First-principles data

At the r²SCAN level, Zn<sub>4</sub>S<sub>2</sub>SeTe (No. 156) (+1% axial strain in the [0001] direction) shows an a of 3.976 Å, a length of lattice vector c of 26.45 Å, a density ρ of 4.882 g/cc, a ⟨d<sub>NN</sub>⟩ of 2.401 Å, a shortest center-to-vertex distance in the S coordination polyhedron of 2.329 Å and a longest center-to-vertex distance in the S coordination polyhedron of 2.405 Å.
At the HSE06+D3 level, C<sub>6</sub>H<sub>6</sub>N<sub>4</sub>O<sub>2</sub> (No. 2) shows a volume per atom of 9.2 A^3/atom. As measured, it has a volume of 9.31 Å³/atom (153 K, diffraction).
At the HISS level, Co<sub>2</sub>RhIrHf<sub>4</sub> (No. 38) shows a DOS within ~0.2 eV of E<sub>F</sub> of 0.297 states/eV per atom.
According to PET-OMat-S+D3(BJ) (machine-learned potential), Al<sub>3</sub>GaInSb<sub>5</sub> (No. 8) has a frequency of the lowest Γ-point optical mode (negative values denote imaginary frequencies) of 38.08 cm^-1.
According to AM05, calcium zirconate (CaZrO<sub>3</sub>) (No. 38) has a directionally averaged hole effective mass (harmonic mean) of 1.522 m0.
At the r2SCAN+D3(BJ) level, Zr<sub>4</sub>O<sub>4</sub>TeS<sub>3</sub> (No. 107) shows an a of 4.944 Å, a length of lattice vector c of 16.38 Å, a density ρ of 5.413 g/cc and a ⟨d<sub>NN</sub>⟩ of 2.377 Å.
According to CHGNet 0.3.0 (machine-learned potential), Sr3CaSe4 (Pm-3m) (+2.25% shear strain between [110] and [001]) has an elastic strain energy of 0.425 meV atom⁻¹ and a σ<sub>shear</sub> of 0.198 GPa.
At the PET-MAD-S 1.6 (machine-learned potential) level, HfZrSiP (P-6m2) shows a formation energy from the elements of -1.08 eV/atom.
According to revTPSS, CuNi<sub>2</sub> (No. 164) (under biaxial strain of +1.5% in the (0001) plane) has a DOS within ~0.2 eV of E<sub>F</sub> of 1.267 states/eV per atom, an avg. Fermi velocity v<sub>F</sub> of 2.616 10⁵ m/s, a spin polarization near the Fermi level of -69.93 %, a largest atomic spin magnetic moment of 0.503 μB, an elastic strain energy of 5.470 meV atom⁻¹ and an avg. in-plane stress (+ = tension) of 6.184 GPa.
At the r²SCAN level, Cs6OTe2 (P-3m1) (at 0.5 GPa) shows a strong-absorption edge at α = 10 × 10⁴ cm⁻¹ of 3.094 eV, a R(589 nm) of 15.78 %, a real part of the complex refractive index at 589 nm of 2.318, an optical extinction coefficient at a wavelength of 589 nm of 0.001, a real part of the complex refractive index at 193 nm of 1.396 and an optical extinction coefficient at a wavelength of 193 nm of 0.924.
According to HSE, indium germanate (In<sub>2</sub>Ge<sub>2</sub>O<sub>7</sub>) (No. 227) (-1.2% axial strain in the [110] direction) has a calculated E<sub>g</sub> of 3.21 eV. Measurements on unstrained In2Ge2O7 (C2/m) find a band gap of 4.43 eV.
At the SevenNet-0 (machine-learned potential) level, MoCo (Pm-3m) (on the lattice of TiCo) shows an elastic modulus C<sub>11</sub> of 63.09 GPa, an elastic modulus C<sub>12</sub> of 261.8 GPa and an elastic modulus C<sub>44</sub> of -20.38 GPa.
At the rMS-RPBEl level, Co5Ga3 (Cmmm) shows a magnetic moment per atom of 0.69 μ_B/atom.
At the SevenNet-0 (machine-learned potential) level, Ga<sub>2</sub>Mg<sub>5</sub>Ba (No. 71) shows a formation energy from the elements of -0.21 eV/atom.
According to GGA-PBEsol, Ru<sub>8</sub>Mo (No. 139) has a DOS within ~0.2 eV of E<sub>F</sub> of 1.113 states/eV per atom.
At the LDA level, C5H7N3O3 (P21/c) (at 2 GPa) shows a calculated E<sub>g</sub> (direct) of 2.025 eV.
According to GGA-PBEsol, HgZnCdMgTe<sub>4</sub> (No. 25) (+2% axial strain in the [010] direction) has a volume per atom of 32.5 A^3/atom.
At the SevenNet-l3i5 (machine-learned potential) level, Fe<sub>3</sub>CoMn<sub>2</sub> (No. 65) shows a formation energy from the elements of -0.04 eV/atom.
At the HSE level, Sn<sub>4</sub>CuCoNi<sub>2</sub> (No. 164) shows a formation energy from the elements of -0.06 eV/atom.
According to AM05, VTiO<sub>4</sub> (No. 109) (+2% axial strain in the [100] direction) has a magnetic moment per atom of 0.17 μ_B/atom.
At the GGA-PBEsol level, Al<sub>4</sub>NP<sub>2</sub>As (No. 25) shows a volume per atom of 17.9 A^3/atom.
According to r²SCAN, CuScBaSe<sub>3</sub> (No. 63) (uniaxial ε_[100] = +3%, ε<sub>⊥</sub> = 0) has a directionally averaged hole effective mass (harmonic mean) of 0.495 m0, an elastic strain energy of 7.223 meV atom⁻¹ and a uniaxial stress (tension positive) of 3.213 GPa.
At the r²SCAN level, W<sub>5</sub>Mo<sub>4</sub> (No. 12) (under biaxial strain of -2% in the (001) plane) shows a longest center-to-vertex distance in the Mo coordination polyhedron of 2.764 Å and a strain perpendicular to the (001) plane of 1.631 %.
At the HSE level, InNaTe (No. 63) shows a calculated E<sub>g</sub> (direct) of 0.468 eV.